Calculated properties

DFT-PBEsol run on B4AlP3Sb2 in Imm2 finished: density of states within about 0.2 eV of the Fermi level = 0.172 states/eV per atom
r2SCAN+SOC run on Y2Ir6B in Fm-3m, +2% biaxial strain in the (001) plane finished: density of states within about 0.2 eV of the Fermi level = 0.507 states/eV per atom, energy relative to the unstrained cell = 14.07 meV/atom, mean in-plane stress, positive in tension = 7.136 GPa
HSE06+D3(BJ) run on ZrSnSSe3 in Cm (remark: doubtful) finished: calculated smallest direct gap = 0.686 eV
revTPSS run on CsCaSbCl6 in P312, +1% biaxial strain in the (0001) plane finished: calculated smallest direct gap = 3.702 eV
DFT-HSE06 run on Mg2TaSe3 in P-3m1 finished: density of states within about 0.2 eV of the Fermi level = 0.256 states/eV per atom
DFT-r2SCAN run on AlB2-type NbB2 finished: density = 6.866 g/cm³, mean distance to the nearest neighbour = 2.008 Å, lattice constant a = 3.101 Å, lattice constant c = 3.325 Å, mean distance from the Nb site to its 12 nearest neighbours = 2.443 Å [observed: density 6.8 g/cm³ (hexagonal, 298 K), a = 3.086, c = 3.318 Å (AlB2 type)]
DFT-r2SCAN run on Ba3SrRh2O9 in P-3m1, at 6 GPa finished: density of states within about 0.4 eV of the Fermi level = 0.303 states/eV per atom, spin polarisation near the Fermi level = -90.12 %, largest spin moment on one atom = 1.116 μB
DFT-HSE06 run on tetragonal AgGaS2 finished: electron effective mass = 0.19 m_e
DFT-r2SCAN run on BaCrO4 in I4_1/a, at 10 GPa finished: calculated smallest direct gap = 2.746 eV [observed: BaCrO4 (Pnma) at ambient pressure: band gap 2.63 eV (powder, UV-visible diffuse reflectance)]
DFT-r2SCAN run on GeSi5 in P2/c, +2% biaxial strain in the (001) plane finished: volume = 21 Å³/atom
DFT-PBEsol run on HfWTi3C5 in R3m finished: volume = 10 Å³/atom
DFT-r2SCAN run on ZrTi2V6 in C2/m, on the lattice of ZrTi2Nb6 finished: bulk modulus = 56 GPa
DFT-HSE06 run on Cu2HgPbSe2Te2 in C2, -3% uniaxial strain along [001] finished: density of states within about 0.2 eV of the Fermi level = 0.089 states/eV per atom
PBEsol+DMFT run on LiY2RuO6 in P2_1/c, on the lattice of LiLa2RuO6 finished: largest lasting moment of a d shell in the paramagnet = 2.382 μB, largest instantaneous moment of a d shell = 2.695 μB
DFT-PBEsol run on Fe5PtCoNi3 in P4mm, -1.6% biaxial strain in the (001) plane finished: lattice constant a = 2.516 Å, lattice constant c = 17.75 Å, density = 10.48 g/cm³, mean distance to the nearest neighbour = 2.478 Å, shortest distance from Fe to its first shell of neighbours = 2.458 Å, longest distance from Fe to its first shell of neighbours = 2.662 Å
DFT-r2SCAN run on Ti2Mo3 in R-3m finished: formation energy = -0.1 eV/atom
DFT-PBEsol run on TiNbMn2 in P4/mmm finished: density = 7.836 g/cm³, mean distance to the nearest neighbour = 2.579 Å, lattice constant a = 2.988 Å, lattice constant c = 5.948 Å, mean distance from the Ti site to its 8 nearest neighbours = 2.575 Å
revPBE0 run on Cs2PbZn2S4 in C2/m, +0.8% biaxial strain in the (001) plane finished: calculated smallest direct gap = 3.330 eV, median energy of the optical transitions = 7.040 eV
GLLB-SC run on Ca3PSb in Pmmn, on the lattice of Sr3PSb finished: calculated band gap = 2.2 eV
DFT-HSE06 run on TlNO2 in P3121, +2.4% biaxial strain in the (0001) plane, other dimensions held (remark: doubtful) finished: hole mass (harmonic mean over directions) = 2.854 m_e
DFT-r2SCAN run on La2Au4Zn2AlGa in C222, +3.6% shear strain between [100] and [010] (remark: doubtful: the k-mesh, or the interpolation on it, may be too coarse) finished: density of states within about 0.2 eV of the Fermi level = 0.607 states/eV per atom
DFT-r2SCAN run on CaAuAs in P-62m finished: formation energy = -0.9 eV/atom
MACE-MPA-0 (machine-learned potential) run on Ta4Mo3 in C2/m, +0.5% biaxial strain in the (001) plane finished: volume = 17 Å³/atom
DFT-r2SCAN run on Na3TeF in Pm-3m, +0.5% biaxial strain in the (001) plane finished: calculated band gap = 3.0 eV
DFT-PBEsol run on La4In5O13 in Pbam finished: formation energy = -2.4 eV/atom
MS-PBEl run on Mg2MnSe3 in Imm2, spins parallel finished: largest spin moment on one atom = 4.396 μB
MACE-MPA-0 (machine-learned potential) run on V7Cr in I4/mmm finished: bulk modulus = 208 GPa
DFT (LDA) run on CO2 in P4_2/mnm finished: volume = 12 Å³/atom [observed: CO2 (Pa-3): volume 14.82 Å³/atom (150 K, diffraction)]
DFT-r2SCAN run on CaF2-type FeSi2, +1% biaxial strain in the (111) plane finished: density of states within about 0.2 eV of the Fermi level = 0.844 states/eV per atom, mean Fermi velocity = 4.187 10⁵ m/s, energy relative to the unstrained cell = 1.851 meV/atom, mean in-plane stress, positive in tension = 2.325 GPa
DFT-HSE06 run on Ba2VO3H in Immm, at 6 GPa finished: lattice constant a = 3.792 Å, lattice constant b = 3.956 Å, lattice constant c = 13.13 Å, density = 6.314 g/cm³, mean distance to the nearest neighbour = 2.149 Å, shortest distance from V to its first shell of neighbours = 1.896 Å
SCAN run on Hf3ZrO8 in P-4m2 (remark: doubtful: it includes the strain energy of another functional's geometry) finished: formation energy = -3.9 eV/atom
HSE06+D3(BJ) run on MoW3Se7Te in P3m1 finished: formation energy = -0.6 eV/atom